Simulation summary

crystal	symmetry	system	functional	remark	calculated bandgap energy [eV]	experiment
BaIn2Se2	R-3m	-	HSE06 hybrid DFT	-	1.09	-
Ca2AcPBr4	P3m1, trigonal	-	HSE06 hybrid DFT	-	2.86	-
Cs2Mg25H52	C2/m, monoclinic	-	HSE06 hybrid DFT	-	3.91	-
anti-bixbyite Zn3N2	-	-	HSE06 hybrid DFT	-	0.92	Zn3N2 (Ia-3): optical gap = 1.25 eV (film, optical transmission)
RbTi5O8	Pm, monoclinic	-	r2SCAN meta-GGA	-	0.10	-
Li2Mo3S4	P1, triclinic	-	HSE06 hybrid DFT	-	2.16	-
SrAg4PbBi2Cr16O56	I4, tetragonal	-	HSE06 hybrid DFT	-	1.57	-
ZnBe2N2	R-3m	-	r²SCANh	-	1.69	-
LuPSe	Pnma, orthorhombic	-	r2SCAN meta-GGA	-	0.00	-
Ag2O3	Fdd2, orthorhombic	spin-restricted	HSE06 hybrid DFT	-	1.95	-
La5Ir2O12	C2/m, monoclinic	-	r2SCAN meta-GGA	-	0.31	-
Rb4Tl2PbHg8CdS16	P1, triclinic	-	HSE06 hybrid DFT	-	2.35	-
CsPr2Te2I3	Cmcm	-	r2SCAN meta-GGA	4f levels left out	2.24	-
SrPtO3	R-3	-	HSE06 hybrid DFT	-	3.06	-
K6OS2	P-62m, hexagonal	-	HSE06 hybrid DFT	-	3.06	-
CaAuAlF10	P3, trigonal	-	HSE06 hybrid DFT	-	4.39	-
ZnGa2GeN4	I-42m, tetragonal	-	HSE06 hybrid DFT	-	3.00	ZnGa2GeN4 (alloy, P63mc): band gap = 3.02 eV
Mg20PdZr9O40	C2/m, monoclinic	-	PBE0	-	4.55	-
TaMo5Te8	P31	-	r2SCAN meta-GGA	-	0.00	-
Sr3Pr4O9	P-3m1	-	r²SCANh	4f levels left out	4.96	-
LiSr2Mg2ScN4	P21/m, monoclinic	-	HSE06 hybrid DFT	-	3.12	-
MgSeO4·2H2O	I-43d, cubic	-	HSE06 hybrid DFT	-	6.09	-
RbMoS2	P21/m, monoclinic	-	r²SCANh	-	1.65	-
BaTiN2	Pbca, orthorhombic	-	DD-r²SCANH with spin-orbit coupling	-	2.97	-